Calculated properties

AuAg₃Cl₄ [I4/mmm]
functional: PET-OMat-S (machine-learned potential)
volume per atom: 22 Å3/atom

antifluorite potassium selenide [Fm3̄m]
functional: PET-OMAD-S (machine-learned potential)
volume per atom: 37 Å3/atom
measured: volume = 37.69 Å³/atom (diffraction)

C (carbon), atomically thin sheet, -0.5% uniaxial strain in its plane, at right angles to a shortest lattice vector
functional: DFT (PBE)
remark: doubtful: the k-mesh, or the interpolation on it, may be too coarse
strain energy E_s: 0.303 meV atom⁻¹
2D uniaxial stress σ (positive in tension): -1.261 N/m

In₃Ag₂Au [Amm2]
functional: PBE+D3(BJ)
volume per atom: 20 Å3/atom